DFT results

LaPdGe₂ (Cmcm) by r2SCAN -> enthalpy of formation -0.89 eV per atom
M'-type yttrium tantalate by r2SCAN -> enthalpy of formation -3.57 eV per atom; vs experiment: formation enthalpy -2067 kJ/mol (M' monoclinic, powder, 298 K, oxide melt solution calorimetry with literature oxide enthalpies)
BaMg₂Sb₂ (Pnma) by r2SCAN -> enthalpy of formation -0.93 eV per atom
Sc₂Rh₃Ir (P6₃/mmc) by r2SCAN -> enthalpy of formation -0.77 eV per atom